Calculated properties

We ran HSE on SnReS₂Se₂ (space group No. 6) (at 4 GPa) and found that its calculated bandgap is 0.00 eV.

When InAl5PSb5 (space group P3m1) (on the lattice of InGa5PSb5) is calculated with HSE, the calculated bandgap is 0.41 eV.

We ran HSE on In₂Ga₅P₇ (space group No. 160) (+1.5% uniaxial strain along [0001]) and found that its calculated bandgap is 1.72 eV.

When CsAlAsH (space group P3m1) is calculated with evGW@r2SCAN, the calculated bandgap is 3.51 eV.

Experimentally, unstrained CdSnO3 (Pnma) has a band gap of 3.0 eV (powder). We ran HSE on CdSnO₃ (space group No. 167) (+2% biaxial strain in the (0001) plane, other dimensions held) and found that its calculated bandgap is 2.09 eV.

We ran LDA on SnMo₃S₂Se₆ (space group No. 187) and found that its calculated bandgap is 0.00 eV.

When LaPtSbO6 (space group P312) (-2.4% biaxial strain in the (10-10) plane, other dimensions held) is calculated with HSE, the calculated bandgap is 4.34 eV.

When C28H24N2O4S4 (space group P-1) (at 3 GPa) is calculated with HSE06+D3(BJ), the calculated bandgap is 1.36 eV.

When UCo₂Ni₂In (space group No. 20) is calculated with GGA-PBEsol, the calculated bandgap is 0.00 eV.

We ran HSE06+D3 on C10H7Br2NO3S (space group P-1) and found that its calculated bandgap is 3.71 eV.

We ran DD-r2SCANH on C₁₈H₁₀Cl₂N₂ (space group No. 14) and found that its calculated bandgap is 3.96 eV.

Measurements on AgCd2GaS4 (Pmn21) find a band gap of 2.28 eV (single crystal, 297 K, optical absorption edge). We ran HSE on AgCd₂GaS₄ (space group No. 31) and found that its calculated bandgap is 2.25 eV.

When Gd₃AlO (space group No. 115) (at 6 GPa) is calculated with HSE, the calculated bandgap is 0.00 eV.

We ran r²SCAN on TiMnIrRu (space group No. 131) and found that its calculated bandgap is 0.00 eV.

When MgY₅Mn₃Ni₃ (space group No. 44) (on the lattice of MgSc5Mn3Ni3) is calculated with PBEsol+DMFT, the calculated bandgap is 0.00 eV.

When SrSnSe₃ (space group No. 221) is calculated with HSE12s, the calculated bandgap is 0.00 eV.

When LuNbO₄ (space group No. 13) is calculated with B3LYP, the calculated bandgap is 5.25 eV.

We ran HSE on AuSn₄ (space group No. 88) and found that its calculated bandgap is 0.00 eV.

We ran HSE on Zn₄SSe₃ (space group No. 31) and found that its calculated bandgap is 2.61 eV.

We ran evGW0@r2SCAN on Cs₃H₂F (space group No. 139) (remark: doubtful: differences from other cells or methods may come from unequal k-meshes, smearings or other settings) and found that its calculated bandgap is 5.23 eV.

We ran CAM-B3LYP on Lu2NbVO8 (space group C2) and found that its calculated bandgap is 7.36 eV.

When Ga₂IBr (space group No. 12) (-0.8% biaxial strain in the (001) plane) is calculated with HSE06+D3, the calculated bandgap is 1.27 eV.

We ran GGA-PBEsol on Y₂Pd₅PtSi (space group No. 8) and found that its calculated bandgap is 0.00 eV.

We ran HSE on NbAg2 (space group P6/mmm) (+3.38% shear strain between [0001] and [1-100]) and found that its calculated bandgap is 0.00 eV.

We ran HSE on PdS₂O₅ (space group No. 15) (+2.4% biaxial strain in the (010) plane, other dimensions held) and found that its calculated bandgap is 2.50 eV.

Experimentally, SrCuO2 (Cmcm) has an optical gap of 1.42 eV (roughly, for light polarised along the Cu–O chains, at 300 K, by optical absorption and photoreflectance, on a single crystal). When infinite-layer SrCuO₂ (-1.2% biaxial strain in the (100) plane) is calculated with r²SCAN, the calculated bandgap is 0.00 eV.

We ran HSE12s on FeAu7 (space group I4/mmm) and found that its calculated bandgap is 0.00 eV.

We ran HSE on Co₃NP (space group No. 63) and found that its calculated bandgap is 0.00 eV.

When AlNbO₄ (space group No. 13) is calculated with HSE, the calculated bandgap is 4.75 eV.

When InGaB2As4 (space group P1) (+1.5% biaxial strain in the (001) plane, other dimensions held) is calculated with evGW0@r2SCAN, the calculated bandgap is 0.52 eV.

We ran HSE12s on Ti2Ta2Ru2Co3Ni3 (space group P1) and found that its calculated bandgap is 0.00 eV.

We ran HSE on LiIrSi₂O₆ (space group No. 146) and found that its calculated bandgap is 4.54 eV.